Computed values

1. BaAg2SnS2Se2 (C2), (001) plane strained biaxially by -2%: PBEsol (remark: without LO-TO splitting) highest-frequency Γ mode without LO–TO splitting 333 cm^-1
2. WCo8 (I4/mmm): HSE06 (remark: doubtful) E_f 0.00 eV per atom
3. ordered TiS0.5Se1.5 (Pm): rVV10 frequency of the lowest Γ-point optical mode (negative values denote imaginary frequencies) -73.28 cm^-1
4. Pb2HfTiO6 (Cm): PBEsol average distance from Hf to its 6 nearest neighbors 2.072 angstrom, average distance from Ti to its 6 nearest neighbors 1.990 angstrom
5. MgCd2HgS2Se2 (Pm): mBEEF E_f -0.78 eV per atom
6. TiRuRhAl (F-43m): LDA bulk elastic modulus 243 GPa
7. BaAlAs2O8 (P-3m1): r2SCAN (remark: without LO-TO splitting) highest-frequency Γ mode without LO–TO splitting 956 cm^-1
8. KF2H (P63/mmc): HSE06 calculated direct gap Eg,dir 8.762 eV
9. ZnHfN2 (I-42d): PBEsol average volume per atom 13.3 Å³ per atom
10. TiGeSi (F222): AM05 mean density of states in a window of roughly ±0.2 eV centred on EF 0.372 states/eV per atom
11. In3GaPSb3 (R3m): r²SCAN+D4 (remark: doubtful: it includes the strain energy of another functional's geometry) E_f -0.21 eV per atom
12. Sc3GaO6 (R-3): PBEsol mean high-frequency relative permittivity 4.545, directionally averaged long-wavelength refractive index 2.132, ne − no -0.017
13. K4CdBi2 (R-3m): SCAN (remark: doubtful) hole effective mass mh* harmonically averaged over directions 1.343 m_e
14. BaYBS4 (C2/m), in the BaBiBS4 lattice: PBEsol calculated direct gap Eg,dir 1.549 eV
15. Ni3Ag2Bi (P-6m2): HSE06 E_f 0.27 eV per atom
16. Ca2Zn4AlGa3 (C222): LDA E_f -0.36 eV per atom
17. antiperovskite La3InN (Pm-3m): TM average volume per atom 26.5 Å³ per atom; vs lab value: volume 26.96 Å³/atom (diffraction)
18. CdPtH6 (R-3): HSE06 electron effective mass 0.32 m_e
19. Ca3Li2Zn2P4 (P-3m1): LDA electron effective mass 0.16 m_e
20. InGa2N3 (P3m1): r2SCAN mass density 6.439 g cm⁻³, average nearest-neighbor distance 1.970 angstrom, a 3.297 angstrom, length of lattice vector c 16.23 angstrom, average distance from the Ga site to its 4 nearest neighbors 1.982 angstrom
21. Ca4MgSe5 (R-3m): HSE06 calculated direct gap Eg,dir 3.776 eV, hole effective mass mh* harmonically averaged over directions 0.450 m_e
22. BeHgS2 (P-4m2), under uniaxial strain of -2.25% in the [001] direction: PBEsol average volume per atom 19.0 Å³ per atom
23. ZrCo3B (Pm-3m): LDA average volume per atom 10.9 Å³ per atom
24. ScNi5 (F-43m), (111) plane strained biaxially by +1.6%: PBEsol frequency of the lowest Γ-point optical mode (negative values denote imaginary frequencies) 94.19 cm^-1
25. Sr2Ca2Bi2S (I4/mmm), under uniaxial strain of -3% in the [001] direction: evGW0@r²SCAN calculated band gap 1.29 eV
26. Sn2Ge4SiC (Fmm2), under uniaxial strain of +1.6% in the [001] direction: PBEsol (remark: without LO-TO splitting) highest-frequency Γ mode without LO–TO splitting 545 cm^-1
27. Ru2Al (P-3m1): HISS (remark: not the ground state) calculated band gap 0.00 eV
28. K2Li4LaAcAs4 (C2/m), (001) plane strained biaxially by +0.5%: PBEsol E_strained − E_unstrained 0.259 meV/atom, ⟨σ∥⟩ (tension positive) 0.333 GPa
29. KRb2TeF (P4/mmm): TASK hole effective mass mh* harmonically averaged over directions 0.882 m_e
30. ordered GeS0.5Te0.5 (Cm): PET-MAD-S 1.6 (machine-learned potential) (remark: doubtful: it relaxed to a cell whose proportions differ from the given one's by over 8%) average volume per atom 25.0 Å³ per atom
31. HfPdZn2 (P4/mmm): rev-vdW-DF2 (remark: without LO-TO splitting) highest-frequency Γ mode without LO–TO splitting 190 cm^-1
32. GaSbO4 (C2/m), on the lattice of ScSbO4: r²SCANh+SOC calculated direct gap Eg,dir 2.199 eV